First-principles data

With PET-MAD-S 1.6 (machine-learned potential), we obtain for ordered Al$_{0.8}$Ga$_{0.2}$N in R-3m, no. 166 a lowest optical-branch frequency at the BZ center (negative for an imaginary mode) of 131.2 cm⁻¹.
With PET-OMat-S (machine-learned potential), we obtain for intermetallic Ni$_{2}$CuSn in P-6m2, no. 187 a formation energy from the elements of 0.11 eV/atom.
With PBE, we obtain for tetragonal tungsten trioxide in P4/nmm, no. 129 a G$_{Hill}$ of 95.56 GPa, a Hill Young's modulus E$_{H}$ of 240.5 GPa, a total energy with respect to the P6/mmm structure of -33.43 meV per atom, a polycrystalline Poisson's ratio ν (Hill average) of 0.258 and an aggregate compressional wave velocity V$_{P}$ of 6.587 km s⁻¹.
Calculations on bismuth vanadate in Cmmm, no. 65 with PET-MAD-S 1.6 (machine-learned potential) yield a V/N of 12.8 Å^3/atom. Measurements on BiVO4 (Pbcn) find a volume of 13.51 Å³/atom (diffraction).
With WC, we obtain for magnesium yttrium germanide (MgY$_{2}$Ge$_{2}$) in P4/mbm, no. 127 (remark: doubtful: it includes the strain energy of another functional's geometry) a formation energy from the elements of -0.85 eV/atom.
Calculations on ordered In$_{0.25}$Ga$_{0.25}$Al$_{0.5}$Sb in P1, no. 1 (Cm site ordering, fraction of unlike pairs = 46%) with PBEsol yield a V/N of 30.4 Å^3/atom.
With PBEsol, we obtain for Sc2TaNbO8 in Immm a harmonic average of the effective mass of holes over crystal directions of 2.087 m₀.
Calculations on SnS2 in Fd-3m (-0.5% biaxial strain in the (001) plane) with PBE yield a theoretical density of 4.159 g/cm^3, an average distance from each atom to its closest neighbor of 2.598 Å, a d$_{min}$(S–first shell) of 2.598 Å, a longest S bond length in the first coordination shell of 2.607 Å and a perpendicular strain ε$_{⊥}$ along the (001) normal of 0.440 %. Measurements on unstrained SnS2 (P-3m1) find a density of 4.6 g/cm³.